Computed values

## MgZnSi2P4 [P21]
HSE06 results
computed band gap E<sub>g</sub>: 2.25 eV

## Zn<sub>3</sub>SeTe<sub>2</sub> [P3m1], (11-20)-oriented surface, film 6.3 angstroms in thickness
PBEsol results
average nearest-neighbour interatomic distance: 2.494 Å
film thickness measured between the outermost atomic centers: 4.694 Å
minimum distance between any two atoms: 2.382 Å

## spinel ZnFe<sub>2</sub>O<sub>4</sub>
rSCAN results
remark: not the ground state
computed band gap E<sub>g</sub>: 0.25 eV
lab value: band gap = 1.92 eV (spinel)

## CaN<sub>2</sub> [I4/mmm], B substituting for N (B<sub>N</sub>), 1/16 substitution
LDA results
DOS near E<sub>F</sub> (about ±0.4 eV): 0.437 states/eV per atom

## Mg<sub>2</sub>Cd<sub>2</sub>Se<sub>3</sub>Te [P3m1], (11-20)-oriented surface, film 8.8 angstroms in thickness
PBE results
ionization energy: 5.87 eV

## NiGe, (100) film, about 8 Å thick, with Si for the outermost Ge
optB86b-vdW results
computed band gap E<sub>g</sub>: 0.00 eV

## CsTl<sub>3</sub>Pb<sub>4</sub>Br<sub>12</sub> [Pm]
revPBE results
remark: doubtful
direction-averaged hole mass m<sub>h</sub> (harmonic mean): 1.929 m_0

## Y<sub>2</sub>Sc<sub>2</sub>AlInN<sub>6</sub> [C2]
SevenNet-0 (machine-learned potential) results
K<sub>0</sub>: 176 GPa

## Ta<sub>2</sub>Nb<sub>4</sub>C<sub>3</sub> [C2/m], neutral Ta-on-Nb antisite defect (Ta<sub>Nb</sub>) (site 1 of 2), cell size N<sub>atoms</sub> = 27
PBE results
DOS near E<sub>F</sub> (about ±0.4 eV): 0.404 states/eV per atom

## MnNi4 [I4/mmm], (110) surface, 5.1 Å film
PBEsol results
remark: doubtful
average nearest-neighbour interatomic distance: 2.383 Å
film thickness measured between the outermost atomic centers: 3.383 Å
minimum distance between any two atoms: 2.331 Å

## TaWCN [Pmm2]
SevenNet-0 (machine-learned potential) results
K<sub>0</sub>: 291 GPa

## Ge7Si3 [R3m]
PBEsol results
lattice parameter a: 3.967 Å
unit-cell parameter c: 48.53 Å

## NbP [I4<sub>1</sub>md], (110)-oriented surface, film 7.0 angstroms in thickness
PBE results
remark: doubtful: it includes the strain energy of another functional's geometry
γ<sub>surf</sub>: 2.18 J/m²

## orthorhombic CrB, (001)-oriented surface, film 7.2 angstroms in thickness
PBEsol results
γ<sub>surf</sub>: 4.31 J/m²

## MgCdZn<sub>2</sub>S<sub>4</sub> [Amm2], neutral S vacancy (V<sub>S</sub>) (next to 2 Mg and 2 Zn), cell size N<sub>atoms</sub> = 32
optB88-vdW results
computed largest energy gap near the Fermi level: 1.944 eV
computed HOMO-LUMO energy gap ΔE<sub>HL</sub>: 1.944 eV

## In4GaP3Sb2 [R3m], (11-20) surface, 8.5 Å film
PBEsol results
γ<sub>surf</sub>: 0.42 J/m²

## YScAl<sub>2</sub>N<sub>4</sub> [Pmmm]
PBE+D2 results
enthalpy of formation: -1.29 eV/atom

## NbW<sub>2</sub>Si<sub>6</sub> [Fmmm], (001)-oriented surface, film 20.5 angstroms in thickness
rev-vdW-DF2 results
DOS near E<sub>F</sub> (about ±0.2 eV): 0.404 states/eV per atom

## Ge2Si [C2/m], (100) surface, 11.9 Å film, hydrogen-capped
HSE06@PBE results
computed minimum direct band gap: 1.554 eV

## lonsdaleite Ge, neutral interstitial Ge (Ge<sub>i</sub>), 48-atom supercell, elemental reference states
Tersoff (force field) results
ΔE<sub>f</sub>: 3.89 eV

## TiWNi<sub>4</sub> [C2/m]
PET-OMat-S (machine-learned potential) results
arithmetic mean of the Voigt and Reuss shear moduli: 77.08 GPa
Hill-averaged Young's modulus: 205.3 GPa

## SrSi<sub>2</sub> [P4<sub>3</sub>32], (001)-oriented surface, film 8.1 angstroms in thickness
PBEsol results
average nearest-neighbour interatomic distance: 2.622 Å
film thickness measured between the outermost atomic centers: 6.908 Å
minimum distance between any two atoms: 2.339 Å

## Sr<sub>2</sub>H<sub>3</sub>NO<sub>6</sub> [P-62m]
PBE+D3(BJ) results
atomic volume: 11.3 Å³ per atom
lab value: volume = 11.20 Å³/atom (293 K, diffraction)

## WSeS [P-6m2], As substituting for S (site 1 of 2), 1 in 12
PBE+D3(BJ) results
ΔE<sub>sub</sub>: 2.12 eV